First-principles data

MnGeN₂ (manganese germanium nitride) (space group P3m1), (0001) in-plane biaxial strain of +2%, no out-of-plane cell relaxation by GGA-PBE (remark: not the ground state) -> computed bandgap energy 0.0 eV [experiment: unstrained MnGeN2 (Pna21): band gap 2.5 eV (powder, diffuse reflectance)]
NaInF4 (space group R-3m) by SevenNet-0 (machine-learned potential) -> incompressibility 58 GPa
MgZnGe2O6 (space group R3), -1.6% uniaxial strain along [11-20] by GGA-PBEsol -> E_strained − E_unstrained 2.197 meV/atom, uniaxial stress σ (positive in tension) -4.370 GPa
MnCoNi2 (space group Pmmm), +1.5% biaxial strain in the (010) plane, other dimensions held by GGA-PBEsol -> magnetic moment 0.0 μ_B/atom
GeSi2O6 (space group C2), -1% biaxial strain in the (001) plane by HSE -> computed bandgap energy 6.8 eV
AlPtTa₃Nb₃ (space group R3), (0001) in-plane biaxial strain of +2.25%, no out-of-plane cell relaxation by PET-OMAD-S (machine-learned potential) -> E_strained − E_unstrained 20.06 meV/atom, average in-plane stress (tensile positive) 8.064 GPa
MnS (manganese sulfide) (space group R3̄m) by r²SCAN -> largest atomic spin magnetic moment 4.269 Bohr magnetons [experiment: MnS (α, Fm-3m): ordered moment 5 μB (for Mn, low temperature, neutron diffraction)]
monoclinic hafnium oxide (space group P2₁/c) by GGA-PBE -> cell volume per atom 12 Å^3/atom [experiment: volume 11.53 Å³/atom (diffraction)]
wurtzite gallium phosphide, -1.5% equibiaxial strain in (0001) by PBE+D3 -> cell volume per atom 20 Å^3/atom [experiment: unstrained GaP (F-43m): volume 20.24 Å³/atom (diffraction)]
beta-silicon nitride, pressure: 8 GPa by non-SCC DFTB (tight binding) (remark: without LO-TO splitting) -> top zone-centre optical mode 1217 cm^-1 [experiment: Si3N4 (P63/m) at ambient pressure: highest zone-centre phonon 1047 cm⁻¹ (Raman)]
CuCrO2 (space group C2/m) by LDA+U -> computed bandgap energy 1.9 eV [experiment: CuCrO2 (R-3m): band gap 3.2 eV]
ordered Ga₀.₂₅Al₀.₇₅N (space group Cm), -1.5% equibiaxial strain in (001) by HSE06@PBE -> computed Eg^dir 5.000 eV [experiment: Ga0.25Al0.75N (alloy, wurtzite, P63mc): band gap 5.25 eV (film, 300 K, deep-UV photoluminescence)]
HgAg₂ (space group P6/mmm) by GGA-PBE -> formation energy from the elements 0.1 eV per atom
PbB₂GeO₆ (space group R3̄), -1% equibiaxial strain in (0001) by GGA-PBE -> cell volume per atom 11 Å^3/atom
zinc-blende AlP (space group F-43m) by PBE+D3 -> cell volume per atom 21 Å^3/atom
tetragonal perovskite strontium stannate by PET-MAD-S 1.6 (machine-learned potential) -> cell volume per atom 13 Å^3/atom [experiment: SrSnO3 (Pnma): volume 13.07 Å³/atom (diffraction)]
BiSnSbTe₄, two-dimensional (2D) nanosheet, +3% in-plane uniaxial strain perpendicular to the shortest lattice vector by HSE06@PBE -> EA 4.5 eV
Ga₃Sc₂YN₆ (space group Cm) by B3LYP -> computed Eg^dir 3.079 eV
BiPbAg₂I (space group P3m1) by LDA (remark: doubtful: the gap is so narrow that the bands may be crossed or inverted) -> computed Eg^dir 0.367 eV
MnCo (space group P-6m2) by SCAN -> density of states N(E) averaged over approximately EF ± 0.2 eV 1.273 states/eV per atom, average vF 3.203 10⁵ m/s
PdPtSi (space group F4̄3m) by LDA (remark: without LO-TO splitting) -> top zone-centre optical mode 339 cm^-1
VPd₄Si (space group Pmmn) by WC (remark: not the ground state) -> density of states N(E) averaged over approximately EF ± 0.4 eV 0.874 states/eV per atom, spin polarisation in the vicinity of the Fermi level 47.97 %, largest atomic spin magnetic moment 1.510 Bohr magnetons
ordered Hf₀.₅Ti₀.₅I₄ (space group P2) by MS2 (remark: doubtful: it includes the strain energy of another functional's geometry) -> formation energy from the elements -1.0 eV per atom
cubic KCdF3 (space group Pm-3m) by SevenNet-0 (machine-learned potential) -> cell volume per atom 18 Å^3/atom [experiment: KCdF3 (Pnma): volume 16.13 Å³/atom (diffraction)]